Computed values

Formula, Space group, System, Theory, Remark, Result, measured
Ge3Ru4Si, "Pm, #6", at 6 GPa, PBEsol, -, N(E) within ~0.2 eV of E_F 0.688 states/eV per atom, -
AuIn, "Cmmm, #65", at 6 GPa, PBE, doubtful, avg. Fermi velocity v_F 13.33 10⁵ m/s, -
Cu2NPPb, "P4/mmm, #123", -, LDA+SOC, -, N(E) within ~0.2 eV of E_F 0.660 states/eV per atom, -
CdSb2, "P2_1/m, #11", -, PBEsol, -, average distance from the Cd site to its 6 nearest neighbors 2.991 angstrom, -
Al3GaO6, "R32, #155", -, HSE06@PBE, -, calculated energy gap 6.71 eV, "Al3GaO6 (alloy, R-3c): band gap = 7.88 eV (film, XPS energy-loss onset)"
CuRh2Se4, Fd-3m, at 10 GPa, r2SCAN, -, unit-cell parameter a 10.03 angstrom; density 7.697 g/cm^3; mean nearest-neighbour distance 2.337 angstrom; minimum first-shell coordination distance d_min of Rh 2.439 angstrom; maximum first-shell bond length around rhodium 2.439 angstrom; volumetric strain -7.771 %, "CuRh2Se4 (spinel, Fd-3m) at ambient pressure: a = 10.263 Å"
ScIn3O6, P-3m1, -0.8% uniaxial strain along [11-20], LDA, -, calculated E_g (direct) 1.086 eV, -
FeLi2MnO4, "P2, #3", "(001) in-plane biaxial strain of -1.5%, no out-of-plane cell relaxation", PBE, -, highest spin magnetic moment among all atomic sites 3.484 μB; strain energy E_s 3.920 meV atom⁻¹; mean in-plane stress (negative in compression) -4.721 GPa, -
AuNi3, "Imm2, #44", -, EAM (force field), -, Hill shear modulus 45.40 GPa; E_VRH 122.9 GPa; ν (Hill average) 0.353; v_L (polycrystal) 4.026 km s⁻¹; transverse sound velocity v_t of the polycrystalline aggregate 1.917 km s⁻¹; Θ_D (elastic) 276.4 K, -
Br2MnO2Ti, "Pmm2, #25", -, rev-vdW-DF2, -, highest spin magnetic moment among all atomic sites 4.234 μB, -
Li2NbO6Ta, "R-3, #148", at 2 GPa, PBEsol, -, CBM effective mass 0.61 m_e, -
AsB6N5, "R32, #155", at 3 GPa, rev-vdW-DF2, -, calculated E_g (direct) 1.719 eV, -
Ni3O4, Fd-3m, -, PBEsol, -, lowest Γ-point phonon frequency excluding acoustic modes (imaginary reported as negative) 176.3 cm-1, -
Cu2Pt, "P-3m1, #164", under biaxial strain of +0.5% in the (0001) plane, EAM (force field), -, strain energy E_s 0.530 meV atom⁻¹; mean in-plane stress (negative in compression) 1.359 GPa, -
Co2Sn2Zr, "I4/mmm, #139", -, MACE-MPA-0 (machine-learned potential), -, elastic tensor component C11 115.4 GPa; elastic tensor component C12 128.5 GPa; elastic tensor component C13 110.8 GPa; elastic tensor component C33 151.5 GPa; elastic tensor component C44 37.04 GPa, -
Mo4S3Te5, Pm, -1.5% biaxial strain in the (001) plane, PBE+D3(BJ), -, calculated energy gap 0.00 eV, -
Ga3W, "I4/mmm, #139", -, PBEsol, -, density 10.82 g/cm^3; mean nearest-neighbour distance 2.686 angstrom; unit-cell parameter a 3.798 angstrom; lattice parameter c 8.361 angstrom; average distance from the W site to its 12 nearest neighbors 2.778 angstrom, -
Bi2Sb4SeTe8, "Cm, #8", -, PBE+D3(BJ), -, cell volume per atom 31.6 A^3/atom, -
SnPtTe4, C2/m, -, PBE+D3(BJ), -, density 8.378 g/cm^3; mean nearest-neighbour distance 2.772 angstrom; unit-cell parameter a 12.97 angstrom; lattice parameter b 4.145 angstrom; lattice parameter c 7.228 angstrom; angle between the a and c axes of the conventional cell 122.8 °, -
N3Nb2Ta, "P-6m2, #187", -, PBEsol, -, N(E) within ~0.2 eV of E_F 0.092 states/eV per atom, -
PbS3Se3Zn5, "Cm, #8", -, LDA, -, CBM effective mass 0.20 m_e, -
Co2Ni9Pt, "P4/mmm, #123", -, PBEsol, -, N(E) within ~0.4 eV of E_F 1.403 states/eV per atom; spin polarisation of the electronic states near the Fermi level -63.28 %; highest spin magnetic moment among all atomic sites 1.730 μB, -
As3GaIn4P2, "R3m, #160", -, PET-MAD-S 1.6 (machine-learned potential), without LO-TO splitting, highest optical phonon frequency at Γ 345 cm-1, -
LiAgNiF4, P4122, -, PBE+U, -, cell volume per atom 13.2 A^3/atom, -